Formula; Space group; Case; Method; Remark; Result; experimental value
anti-K2NiF4-type Ca4Bi2O; -; -; DFT (PBEsol); -; computed Eg (direct) 1.031 eV; -
PtCu3; P4/mmm, #123; -; DFT-LDA; -; V/N 12.0 Å3/atom; -
GaSb; Cmcm, #63; in the unit cell of InSb; DFT (PBE); -; density of states N(E) averaged over approximately EF ± 0.4 eV 0.476 states/eV per atom; -
AlBN2; P3m1, #156; -; DFT-LDA; -; harmonic average of the effective mass of holes over crystal directions 0.875 m_0; -
FeCoPt; C2/m, #12; biaxially strained by +2% in the (100) plane; DFT (PBEsol); doubtful; energy relative to the unstrained structure 11.63 meV/atom; -
Sr2HfSnO6; I4/m, #87; -; DFT (PBE); -; V/N 13.8 Å3/atom; -
Sr2TiSnO6; Fm-3m; -; LAK; doubtful; average electron effective mass 3.41 m_0; -
SnHf2SiO8; Pmmm; -; DFT (PBE); doubtful: it includes the strain energy of another functional's geometry; formation enthalpy -2.58 eV/atom; -
GaAlNP; P3m1, #156; -; PET-MAD-S 1.6 (machine-learned potential); -; V/N 15.0 Å3/atom; -
LiPbTiH6; P4/nmm, #129; -; DFT (PBE); -; V/N 11.7 Å3/atom; -
rock-salt AgBr; Fm-3m; -0.5% biaxial strain in the (111) plane; DFT (PBEsol); -; min. optical phonon freq. at Γ (imag. as negative) 87.16 cm^-1; -
GaP; R-3m, #166; -; PBE+D4; -; V/N 20.3 Å3/atom; GaP (F-43m): volume = 20.24 Å³/atom (diffraction)